{"compound": "W4TeS7", "space_group": "R3m", "method": "HSE06", "calculated band gap [eV]": 1.62}
{"compound": "CsRbSe2", "space_group": "Pmc21", "method": "HSE06", "calculated band gap [eV]": 2.20}
{"compound": "NiO2", "space_group": "Pnma", "method": "HSE06", "calculated band gap [eV]": 2.12}
{"compound": "lithium silver antimonide (Li2AgSb)", "space_group": "F-43m", "method": "HSE06 with spin-orbit coupling", "calculated band gap [eV]": 0.65}
{"compound": "Cd9Te7Se2", "space_group": "F222", "method": "HSE06", "calculated band gap [eV]": 1.47}
{"compound": "calcium aluminum sulfide (Ca4Al6S13)", "space_group": "I-43m", "method": "HSE06", "calculated band gap [eV]": 4.44}
{"compound": "strontium molybdenum oxide (Sr3MoO6)", "space_group": "R-3", "method": "DD-r2SCANH with spin-orbit coupling", "calculated band gap [eV]": 4.98}
{"compound": "Rb7Bi4Hf3TaO18", "space_group": "Pm", "method": "r²SCAN", "calculated band gap [eV]": 3.05}
{"compound": "Ge2SiO6", "space_group": "P21/c", "method": "r²SCAN", "calculated band gap [eV]": 3.40}
{"compound": "barium neodymium palladium oxide (BaNd2PdO5)", "space_group": "P4/mbm", "method": "GW (G0W0 from r2SCAN)", "remark": "4f levels left out", "calculated band gap [eV]": 4.23}
{"compound": "lithium beryllium indium selenide (LiBe2InSe4)", "space_group": "I-4", "method": "HSE06", "calculated band gap [eV]": 2.75}
{"compound": "Na2Ba2YB3N6", "space_group": "Fmmm", "method": "HSE06", "calculated band gap [eV]": 2.88}
{"compound": "sodium cadmium tin telluride (Na2CdSnTe4)", "space_group": "I-4", "method": "HSE06", "calculated band gap [eV]": 1.90}
{"compound": "Ga2GeTe2", "space_group": "P3m1", "method": "HSE06", "calculated band gap [eV]": 0.96}
{"compound": "SrCa2GeS4", "space_group": "Cm", "method": "DD-r2SCANH with spin-orbit coupling", "calculated band gap [eV]": 2.21}
{"compound": "aluminum vanadium oxide (Al2VO5)", "space_group": "Cmcm", "method": "HSE06", "calculated band gap [eV]": 2.25}
{"compound": "Mg2Be6Te3Se5", "space_group": "P1", "method": "HSE06", "calculated band gap [eV]": 3.47}
{"compound": "CdF2·2H2O", "space_group": "C2221", "method": "HSE06", "calculated band gap [eV]": 5.75}
{"compound": "CaSi2Se5", "space_group": "Cmce", "method": "HSE06", "calculated band gap [eV]": 2.79}
{"compound": "La2Mg3Si3O12", "space_group": "I41/acd", "method": "r²SCAN", "calculated band gap [eV]": 4.40}
{"compound": "Ge(SO3)(SeO3)", "space_group": "P213", "method": "HSE06", "calculated band gap [eV]": 4.78}
{"compound": "Hf2GeTe2", "space_group": "Pnma", "method": "HSE06", "calculated band gap [eV]": 0.00}
{"compound": "monticellite (calcium magnesium orthosilicate)", "method": "HSE06", "calculated band gap [eV]": 6.55}
{"compound": "calcium tin nitride (CaSnN2)", "space_group": "R-3m", "method": "HSE06", "calculated band gap [eV]": 2.87, "lab value": "band gap 2.3 eV (UV-vis diffuse reflectance)"}
{"compound": "AlSi2S", "space_group": "P-3m1", "method": "HSE06", "calculated band gap [eV]": 1.06}
{"compound": "calcium vanadium oxide (CaV2O5)", "space_group": "Pmmn", "method": "HSE06", "calculated band gap [eV]": 3.31}
{"compound": "lithium indium gallium oxide (Li3InGa2O6)", "space_group": "C2/m", "method": "HSE06", "calculated band gap [eV]": 5.11}
{"compound": "barium bismuth scandium oxide (Ba20Bi3Sc8O28)", "space_group": "P4/mmm", "method": "r²SCAN", "calculated band gap [eV]": 0.00}
{"compound": "Ca4Cd3ZnHf8O24", "space_group": "P-1", "method": "HSE06", "calculated band gap [eV]": 5.31}
{"compound": "Ni6GaGe2Sb", "space_group": "P21/c", "method": "r²SCAN", "calculated band gap [eV]": 0.00}
{"compound": "trirubidium phosphate", "space_group": "Pmmn", "method": "HSE06", "calculated band gap [eV]": 5.55}
{"compound": "Y11AgNb3ReO28", "space_group": "P1", "method": "HSE06", "calculated band gap [eV]": 1.75}